| formula | space group | system | method | remark | result | lab value |
|---|---|---|---|---|---|---|
| VPt3 | P63/mmc | - | MACE-MPA-0 (machine-learned potential) | - | bulk modulus 237 GPa | - |
| BaAl2Ga2O7 | #176 | at 4.5 GPa | PBEsol | - | bulk modulus 171 GPa | - |
| Cd3Sn2S3Te2 | #160 | - | BEEF-vdW | doubtful: it includes the strain energy of another functional's geometry | energy of formation -0.4 eV per atom | - |
| Co3Zn4 | #166 | on the lattice of Ir3Zn4 | PBEsol+DMFT | doubtful: a control may not isolate what it is meant to, or may not be quite as described | largest lasting moment of a d shell in the paramagnet 0.728 μB; largest instantaneous moment of a d shell 1.507 μB; mass enhancement of the quasiparticles 2.221 | - |
| CoNiSn | #216 | - | PET-OMat-S (machine-learned potential) | not the ground state | volume 16 Å³ per atom | CoNiSn (P63/mmc): volume = 12.76 Å³/atom (diffraction) |
| Tl2Ga2S3Se | #160 | - | LDA | doubtful: the gap is so narrow that the bands may be crossed or inverted | theoretical band gap 0.1 eV | - |
| H4FeO2Cl2 | C2/m | - | vdW-DF-cx | - | largest spin moment on one atom 3.522 μB | - |
| RbKSnCl6 | #82 | - | PET-OMAD-S+D3(BJ) (machine-learned potential) | - | bulk modulus 19 GPa | - |